First-principles data

Formula	Symmetry	Case	experimental value	Functional	Mean atomic volume [Å³/atom]
CsTc$_{2}$P$_{2}$	I4/mmm	-	-	PBE	23.0
AgTaO3	R-3c	-	AgTaO3 (R3c): volume 12.10 Å³/atom (diffraction)	r2SCAN	12.1
SrMgPd$_{2}$Ag	Pmmn	no spin	-	r2SCAN	20.8
BaAgP	P6$_{3}$/mmc	-	volume 25.76 Å³/atom (diffraction)	r2SCAN	26.2
Ru$_{5}$Ir$_{3}$B$_{4}$	P$\bar{6}$m2	-	-	r2SCAN	11.4
Na2MoO4	Pnma	-	Na2MoO4 (Fd-3m): volume 13.50 Å³/atom (298 K, diffraction)	PBEsol	15.4
KCdCl$_{3}$	Pnma	-	-	r2SCAN+rVV10	25.1
AuTh$_{2}$N$_{2}$H	R3m	-	-	r2SCAN+rVV10	19.1